First-principles data

YPO4 [P6222]
functional: HSE06
theoretical band gap Eg: 6.30 eV
measured: YPO4 (I41/amd): optical gap 8.55 eV (powder, 7 K, exciton peak in VUV luminescence excitation spectrum)

tetragonal CrCa2O3Br [P4/nmm, #129]
functional: HSE12
remark: not the ground state
theoretical band gap Eg: 4.33 eV

monoclinic ZnGa2Ni6 [C2/m, #12]
functional: HSE06
theoretical band gap Eg: 0.00 eV

tetragonal Bi2O2Te [I4/mmm, #139], +4.5% shear deformation between [100] and [001]
functional: HSE12s
theoretical band gap Eg: 0.28 eV